DFT results

With DSH, we obtain for CsNa$_2$YBr$_6$ (R3, No. 146) a computed largest spacing between adjacent energy levels near the Fermi level of 7.241 eV and a computed energy gap between occupied and unoccupied states of 7.241 eV.
With HSE06, we obtain for selenium substituting for tellurium ($\mathrm{Se_{Te}}$) in Na$_3$TeF (R$\bar{3}$m, No. 166) (substitution level 1/7) a computed largest spacing between adjacent energy levels near the Fermi level of 3.214 eV and a computed energy gap between occupied and unoccupied states of 3.214 eV.
Calculations on LiSrP (P4/nmm, No. 129) with PBEsol yield a computed largest spacing between adjacent energy levels near the Fermi level of 0.705 eV and a computed energy gap between occupied and unoccupied states of 0.705 eV.
Calculations on bromine at the iodine position in BeAg2I4 (I-42m) (doped with 25% bromine) with DD-RSH-CAM yield a computed largest spacing between adjacent energy levels near the Fermi level of 4.629 eV and a computed energy gap between occupied and unoccupied states of 4.629 eV.
With BEEF-vdW, we obtain for Bi substituting for Pb in NiPbF6 (R-3) (1 in 4) (remark: doubtful: the moment doesn't fit the electron count, so bands are partly filled on this k-mesh) a computed largest spacing between adjacent energy levels near the Fermi level of 0.781 eV and a computed energy gap between occupied and unoccupied states of 0.000 eV.
With DD-RSH-CAM, we obtain for Cu$_2$GaAlTe$_4$ (I$\bar{4}$, No. 82) a computed largest spacing between adjacent energy levels near the Fermi level of 1.779 eV and a computed energy gap between occupied and unoccupied states of 1.779 eV. Measurements on Cu2GaAlTe4 (alloy, I-42d) find a band gap of 1.42 eV (nanostructure).
With DSH, we obtain for ZnTa2O6 (Imm2) a computed largest spacing between adjacent energy levels near the Fermi level of 5.382 eV and a computed energy gap between occupied and unoccupied states of 5.382 eV. Experiment gives ZnTa2O6 (Pbcn) a band gap of 4.36 eV.
With HSE06+D3(BJ), we obtain for selenium substituting for sulfur ($\mathrm{Se_{S}}$) (site 1 of 3) in MoSTe (P3m1, No. 156) (substitution level 1/12) a computed largest spacing between adjacent energy levels near the Fermi level of 0.201 eV and a computed energy gap between occupied and unoccupied states of 0.201 eV.
Calculations on a neutral gallium vacancy defect ($\mathrm{Vac_{Ga}}$) (site 2 of 3) in Ga$_3$Al$_3$N$_5$P (Pm, No. 6) (supercell of 24 atoms) with vdW-DF-cx yield a computed largest spacing between adjacent energy levels near the Fermi level of 0.307 eV and a computed energy gap between occupied and unoccupied states of 0.000 eV.
With HSE06, we obtain for zinc substituting for tin ($\mathrm{Zn_{Sn}}$) in Ca$_2$SnO$_4$ (Pbam, No. 55) (substitution level 1/4) a computed largest spacing between adjacent energy levels near the Fermi level of 2.875 eV, a computed energy gap between occupied and unoccupied states of 0.079 eV, a total magnetization of the cell of 2 Bohr magnetons and a maximum local spin moment of 0.344 Bohr magnetons. As measured, undoped Ca2SnO4 (Pbam) has a band gap of 5.05 eV.
With PBEsol, we obtain for indium substituting for scandium ($\mathrm{In_{Sc}}$) in spinel Sc$_2$ZnO$_4$ (substitution level 1/8) a computed largest spacing between adjacent energy levels near the Fermi level of 3.030 eV and a computed energy gap between occupied and unoccupied states of 3.030 eV.
Calculations on Fe substituting for Mn in Mn2GeBr6 (C2/m) (1 in 8) with HSE06 yield a computed largest spacing between adjacent energy levels near the Fermi level of 3.463 eV, a computed energy gap between occupied and unoccupied states of 3.463 eV, a total magnetization of the cell of 39 Bohr magnetons and a maximum local spin moment of 4.562 Bohr magnetons.
With r²SCAN, we obtain for CsRbY$_2$Se$_4$ (P$\bar{6}$m2, No. 187) a computed largest spacing between adjacent energy levels near the Fermi level of 2.340 eV and a computed energy gap between occupied and unoccupied states of 2.340 eV.
Calculations on phosphorus substituting for sulfur ($\mathrm{P_{S}}$) (site 1 of 2) in Ge$_4$SSe$_3$ (Pm, No. 6) (substitution level 1/4) with r2SCAN+rVV10 yield a computed largest spacing between adjacent energy levels near the Fermi level of 1.021 eV and a computed energy gap between occupied and unoccupied states of 0.000 eV. When GeS0.25Se0.75 (alloy, Pnma) is measured, the band gap is 1.27 eV (nanostructure, diffuse reflectance).
Calculations on indium substituting for strontium ($\mathrm{In_{Sr}}$) (9-fold site) in Ruddlesden–Popper Sr$_4$Ti$_3$O$_{10}$ (25% In-doped) with vdW-DF3-opt2 yield a computed largest spacing between adjacent energy levels near the Fermi level of 0.804 eV and a computed energy gap between occupied and unoccupied states of 0.000 eV. In the lab, Sr4Ti3O10 (I4/mmm) shows a band gap of 3.39 eV (film, 49.3 nm, in the basal plane, ellipsometry and reflectivity).
Calculations on Cd$_3$ZnSe$_4$ (Pm, No. 6) with GW (G0W0 from r2SCAN) yield a computed largest spacing between adjacent energy levels near the Fermi level of 1.441 eV and a computed energy gap between occupied and unoccupied states of 1.441 eV.